Calculated properties

alpha-Zn₂V₂O₇, shear strain of +2.25% between the [010] and [100] directions; DFT (r2SCAN) (remark: without LO-TO splitting); ω_max(Γ) 980 1/cm
wurtzite ZnSe (P6₃mc), (101̄0) in-plane biaxial strain of -4.5%, no out-of-plane cell relaxation; r2SCAN+D4 (remark: without LO-TO splitting); ω_max(Γ) 260 1/cm [experiment: unstrained ZnSe (zincblende, F-43m): highest zone-centre phonon = 207 cm⁻¹ (Raman scattering)]